Simulation summary

## tetragonal LaPbAlNbO6 (P42/mmc)
MACE-MPA-0 (machine-learned potential) results
volume: 12.5 Å³ per atom

## orthorhombic niobium vanadium silicide NbVSi2 (Pmmm)
optB88-vdW results
ΔHf: -0.20 eV/atom

## cubic intermetallic Eu4IrTl (F-43m)
PBE+U results
unit-cell parameter a: 14.68 Å

## ZrVN2 (P4/mmm)
PBE results
remark: not the ground state
magnetic moment: 0.37 μ_B/atom

## chalcopyrite zinc silicon arsenide
PBEsol results
melting point: 1049 K
expt.: melting point 1311 K (chalcopyrite)

## monoclinic platinum palladium nickel silicide PtPdNi2Si4 (Pm), biaxial ε∥ = -2%, (100) plane
CHGNet 0.3.0 (machine-learned potential) results
volume: 13.5 Å³ per atom

## trigonal RbKGeF6 (P3m1)
HSE06@PBE results
calculated Eg^dir: 8.148 eV

## rhombohedral B4AlNP4 (R3m)
PBEsol results
min. optical phonon freq. at Γ (imag. as negative): 122.7 cm-1
mean high-frequency relative permittivity: 8.570
n∞ (orientational average): 2.927

## rhombohedral YInAlGaO6 (R3)
HSE06@PBE results
calculated Eg: 4.45 eV

## tetragonal GaGeSbTe4 (I-4m2), same cell size and shape as ScGeSbTe4
PBEsol results
DOS within ~0.2 eV of EF: 0.522 states/eV per atom

## Ga3Al3P4As2 (Pmm2)
PBEsol results
calculated Eg: 1.22 eV

## rutile (titanium dioxide), +2.4% (100) biaxial strain, out-of-plane dimension fixed
PET-OMAD-S (machine-learned potential) results
strain energy Es: 18.71 meV/atom
avg. in-plane stress (+ = tension): 11.59 GPa

## monoclinic InGa3AlSbAs4 (Cm)
r2SCAN results
calculated Eg: 0.55 eV

## W5S6Se4 (Cm), -2.4% biaxial strain in the (001) plane, other dimensions held
PBE+D3(BJ) results
direction-averaged hole mass mh (harmonic mean): 0.708 m_e
strain energy Es: 13.31 meV/atom
avg. in-plane stress (+ = tension): -5.025 GPa

## trigonal HgZnSeTe (P3m1)
PBE results
min. optical phonon freq. at Γ (imag. as negative): 28.94 cm-1

## face-centered cubic magnesium
TPSS results
remark: doubtful
avg. Fermi velocity vF: 11.03 10⁵ m/s

## alpha-quartz SiO2 (P3221), +1% biaxial strain in the (0001) plane
PET-OMat-S+D3(BJ) (machine-learned potential) results
volume: 12.9 Å³ per atom
expt.: unstrained SiO2 (P3121): volume 12.58 Å³/atom (diffraction)

## trigonal scandium indium nitride Sc2InN3 (P-3m1), biaxial ε∥ = +2%, (0001) plane
LDA results
remark: without LO-TO splitting
highest optical phonon frequency at Γ: 606 cm-1

## trigonal intermetallic Ru2RhNi (P3m1)
PET-OMat-S (machine-learned potential) results
modulus of rigidity (Hill average): 117.5 GPa
modulus of elasticity (Hill average): 304.9 GPa
single-crystal elastic constant C11: 430.2 GPa
single-crystal elastic constant C12: 154.4 GPa
single-crystal elastic constant C13: 160.3 GPa
single-crystal elastic constant C33: 444.1 GPa

## hexagonal Ti (titanium) (P6/mmm), +1.6% (11-20) biaxial strain, out-of-plane dimension fixed
EAM (force field) results
strain energy Es: 6.361 meV/atom
avg. in-plane stress (+ = tension): 3.480 GPa

## InGa2N3 (P63mc), -0.5% biaxial strain in the (0001) plane
GFN1-xTB (tight binding) results
strain energy Es: 0.400 meV/atom
avg. in-plane stress (+ = tension): -0.909 GPa

## rhombohedral In2SeS (R3m)
GW (G0W0 from PBEsol) results
calculated Eg: 1.12 eV

## cotunnite-type stannous chloride (Pnma), +4.5% (100) biaxial strain, out-of-plane dimension fixed
rev-vdW-DF2 results
calculated Eg^dir: 3.188 eV
expt.: unstrained SnCl2 (Pnma): band gap 3.9 eV

## defect chalcopyrite ZnGa2S4 (I-4), +2% biaxial strain in the (001) plane, other dimensions held
r2SCAN results
average distance from each atom to its closest neighbor: 2.305 Å
minimum distance from Ga to its nearest neighbors: 2.293 Å
d_max from Ga to its first coordination shell: 2.304 Å

## ReSeTe, nanosheet
WC results
DOS within ~0.2 eV of EF: 0.871 states/eV per atom

## trigonal indium aluminum gallium phosphide In3AlGa2P6 (P31m)
PBE results
direction-averaged hole mass mh (harmonic mean): 0.222 m_e

## monoclinic nickel tin silicide Ni4Sn3Si (Pm)
PBEsol results
DOS within ~0.2 eV of EF: 0.291 states/eV per atom

## monoclinic BaCO3 (barium carbonate) (C2/m)
PBEsol results
ρ_calc: 4.205 g/cm3
average distance from each atom to its closest neighbor: 1.572 Å
unit-cell parameter a: 7.369 Å
b-axis length: 5.275 Å
lattice constant c: 8.754 Å
conventional unit cell angle β: 113.7 °
expt.: BaCO3 (witherite, Pnma): density 4.3 g/cm³

## Sr2PbO4-type cadmium stannate
PBE results
Debye temperature ΘD from the average sound velocity: 344.3 K

## orthorhombic cobalt tungsten phosphide CoWP (Pnma)
PBE results
d_max from W to its first coordination shell: 3.096 Å

## tetragonal AlPO4 (aluminum phosphate) (I-4), biaxial ε∥ = -1.5%, (001) plane
r2SCAN results
strain energy Es: 0.737 meV/atom
avg. in-plane stress (+ = tension): -0.514 GPa

## tetragonal PbCdPF (P4/nmm)
optB88-vdW results
single-crystal elastic constant C33: 68.06 GPa
single-crystal elastic constant C44: 14.36 GPa
isotropic Poisson ratio (VRH): 0.345